Computed values

MnTiO3 (space group #161) (at p = 2.5 GPa) was studied in r2SCAN, where its largest spin moment on one atom equals 4.438 μB. Experiment gives MnTiO3 (R3c) at ambient pressure an ordered moment of 3.9 μB (for Mn, at 2 K, by neutron diffraction).
Within r2SCAN, Ag4MnVO6 (space group #15) is found to have a largest spin moment on one atom of 3.720 μB.
AsMnSe3 (space group #12) was studied in HSE06, where its largest spin moment on one atom equals 3.619 μB.
Within LDA, Cr2O3 (space group R-3c) (+1.2% shear strain between [11-20] and [1-100]) is found to have a largest spin moment on one atom of 2.188 μB, an energy relative to the unstrained cell of 0.244 meV/atom and a shear stress of 0.766 GPa. Experimentally, unstrained Cr2O3 (R-3c) has an ordered moment of 2.8 μB (for Cr, 4.2 K).
NaGd4FeO8 (space group #65) was studied in PBE+U, where its largest spin moment on one atom equals 6.860 μB.
MnCoV4O8 (space group #82) was studied in PBE+U, where its largest spin moment on one atom equals 4.550 μB.
Within r2SCAN, Ca3MnCr2O8 (space group #4) is found to have a largest spin moment on one atom of 3.060 μB.
Within r2SCAN, Ba3V2Ge4O14 (space group C2) is found to have a largest spin moment on one atom of 1.820 μB.